First-principles data

Calculations on N$_2$TiZn (space group Pna2$_1$) with derived from HSE06, and from the study of doping limits (r²SCAN+rVV10, against HSE06's band edges) yield an energy difference between the n-type and p-type doping limits of 1.09 eV.

With r2SCAN, we obtain for La4AlN3 (space group P4/nmm) an energy above the lowest-energy combination of other phases of 28 meV per atom and a density of states at the Fermi level of 0.35 per eV per atom.

Calculations on KScSe$_2$ (space group R$\bar{3}$m) with HSE06 yield a calculated band gap of 2.33 eV.

With r2SCAN, we obtain for pyrochlore Ca$_2$O$_7$Ru$_2$ a bulk modulus K of 168 GPa.

Calculations on the (010) surface of Sc2Ti19Al39 (space group Pmmm) with r2SCAN yield a surface formation energy of 1.85 J/m2.

With an estimate of Ce³⁺'s light (PBEsol ΔSCF and a learned potential's force constants), we obtain for CaB2O2(OH)4 (space group C2/c) a predicted Stokes shift ΔS of the Ce³⁺ activator of 0.18 eV and an estimated FWHM of each of the two Ce³⁺ emission bands at 300 K of 183 meV.

Calculations on monoclinic CaO$_6$Sr$_2$W with r2SCAN yield an average surface energy of the equilibrium crystal shape of 1.16 J/m2, a fractional area of the dominant set of symmetry-equivalent faces on the Wulff polyhedron of 21 %, a particle flatness (Wulff model) of 1.01, an equilibrium crystal shape (ECS) elongation of 1.04, a particle sphericity from the Wulff construction of 0.95 and a nanoparticle formation energy (size 5 nm) of -2.932 eV/atom.

Calculations on a N$_2$WZn(0001) slab (space group P6$_3$/mmc) with r2SCAN (remark: may be polar) yield a surface formation energy of 2.11 J/m2.

With LDA, we obtain for Nb4AuC3 (space group P63/mmc) a rigidity modulus of 95 GPa and a Young's modulus of 256 GPa.

With r2SCAN, we obtain for a C$_5$Lu$_2$N$_{10}$Th(0 1 0) slab (space group Pmmm) (remark: may be polar) a surface formation energy of 1.41 J/m2.

With r²SCAN+rVV10, we obtain for Pb2PtHfSn2O12 (space group P2/c) a density ρ of 9.16 g/cm3 and a cohesive energy of the solid of 5.05 eV/atom.

Calculations on KNb2O5 (space group Pnma) with r2SCAN yield a net magnetic moment μ of 0.00 μ_B/atom.